DFT results

hexagonal sodium antimonide in P6$_{3}$/mmc, hexagonal by PET-MAD-S 1.6 (machine-learned potential) → mean atomic volume 29 Å^3/atom [observed: volume 29.48 Å³/atom (diffraction)]
CdZnS2 in P-4m2 by BLYP → mean atomic volume 25 Å^3/atom
CuInTe$_{2}$ (copper indium telluride) in I$\bar{4}$2d, tetragonal by DFT (PBEsol) → mean atomic volume 30 Å^3/atom [observed: volume 29.33 Å³/atom (diffraction)]
B$_{2}$AsSb in R3m, rhombohedral, pressurized to 8 GPa by rSCAN → mean atomic volume 15 Å^3/atom
halite (sodium chloride) by r2SCAN meta-GGA → mean atomic volume 22 Å^3/atom [observed: volume 22.43 Å³/atom (diffraction)]
BAl$_{3}$As$_{4}$ in R3m, rhombohedral by DFT (PBEsol) → mean atomic volume 21 Å^3/atom
MgAgAs in F-43m by PET-OMAD-S (machine-learned potential) → mean atomic volume 20 Å^3/atom [observed: volume 20.25 Å³/atom (diffraction)]
NbP in I41md, at 12 GPa by DFT (PBEsol) → mean atomic volume 15 Å^3/atom
2H-silicon carbide in P6$_{3}$mc, hexagonal, (11$\bar{2}$0) in-plane biaxial strain of +1.6% by MACE-MPA-0 (machine-learned potential) → mean atomic volume 11 Å^3/atom [observed: unstrained SiC (P63mc): volume 10.34 Å³/atom (diffraction)]
antifluorite sodium selenide, +1.5% [001] uniaxial strain by PET-OMAD-S (machine-learned potential) → mean atomic volume 26 Å^3/atom [observed: unstrained Na2Se (Fm-3m): volume 26.31 Å³/atom (diffraction)]
Ti$_{2}$VCN$_{2}$ in P3m1, trigonal by PET-OMat-S (machine-learned potential) → mean atomic volume 9 Å^3/atom
AlB2-type niobium diboride by PET-OMAD-S (machine-learned potential) → mean atomic volume 9 Å^3/atom
hexagonal close-packed yttrium by PET-OMAD-S (machine-learned potential) → mean atomic volume 31 Å^3/atom [observed: volume 33.18 Å³/atom (diffraction)]
AlBNAs in R3m by PBEsol+D3 → mean atomic volume 12 Å^3/atom
Ga3P2Sb in I-4m2 by DFT (PBEsol) → mean atomic volume 23 Å^3/atom
GaBP$_{2}$ in P3m1, trigonal, (0001) in-plane biaxial strain of +2% by MS2 → mean atomic volume 16 Å^3/atom
CaSiF6 in Fm-3m by vdW-DF-C09 → mean atomic volume 15 Å^3/atom
D022 titanium trialuminide, +1% [110] uniaxial strain by MACE-MPA-0 (machine-learned potential) → mean atomic volume 16 Å^3/atom
BN (boron nitride) in P$\bar{6}$m2, hexagonal, pressurized to 6 GPa by DFT-LDA → mean atomic volume 8 Å^3/atom [observed: BN (F-43m) at ambient pressure: volume 5.91 Å³/atom (diffraction)]
NaCl-type barium sulfide, (110) in-plane biaxial strain of -1.6% by CHGNet 0.3.0 (machine-learned potential) → mean atomic volume 33 Å^3/atom [observed: unstrained BaS (Fm-3m): volume 32.58 Å³/atom (diffraction)]
β-PdCu, +2% [110] uniaxial strain by DFT (PBE) → mean atomic volume 14 Å^3/atom [observed: unstrained PdCu (Pm-3m): volume 13.34 Å³/atom (diffraction)]
rhombohedral germanium telluride, pressurized to 1.5 GPa by r2SCAN meta-GGA → mean atomic volume 26 Å^3/atom [observed: GeTe (Fm-3m) at ambient pressure: volume 27.27 Å³/atom (diffraction)]
rock-salt SrSe in Fm-3m, -3% biaxial strain in the (001) plane by DFT (PBEsol) → mean atomic volume 28 Å^3/atom [observed: unstrained SrSe (Fm-3m): volume 30.23 Å³/atom (diffraction)]
HInO$_{2}$ in Pmn2$_{1}$, orthorhombic by r²SCAN+rVV10 → mean atomic volume 10 Å^3/atom [observed: volume 9.80 Å³/atom (diffraction)]
zincblende indium antimonide in F$\bar{4}$3m, cubic by DFT (PBEsol) → mean atomic volume 35 Å^3/atom [observed: volume 33.98 Å³/atom (diffraction)]
TiMoCo$_{6}$ in P$\bar{6}$m2, hexagonal by SevenNet-l3i5 (machine-learned potential) → mean atomic volume 12 Å^3/atom
ordered Si$_{0.5}$Ge$_{0.25}$Sn$_{0.25}$ in P$\bar{4}$m2, tetragonal, (001) in-plane biaxial strain of -0.5% by DFT (PBE) → mean atomic volume 25 Å^3/atom
Li$_{2}$CuSb in F$\bar{4}$3m, cubic by DFT (PBEsol) → mean atomic volume 15 Å^3/atom
rhombohedral antimony by DFT (PBEsol) → mean atomic volume 30 Å^3/atom [observed: volume 29.96 Å³/atom (4 K, diffraction)]
body-centered cubic niobium, pressurized to 5 GPa by PET-OMat-S (machine-learned potential) → mean atomic volume 18 Å^3/atom [observed: Nb (Im-3m) at ambient pressure: volume 17.98 Å³/atom (diffraction)]
CuTaW$_{2}$ in P4mm, tetragonal by DFT (PBE) → mean atomic volume 16 Å^3/atom
zincblende zinc selenide, (001) in-plane biaxial strain of +0.75% by Stillinger-Weber (force field) → mean atomic volume 23 Å^3/atom [observed: unstrained ZnSe (F-43m): volume 22.55 Å³/atom (diffraction)]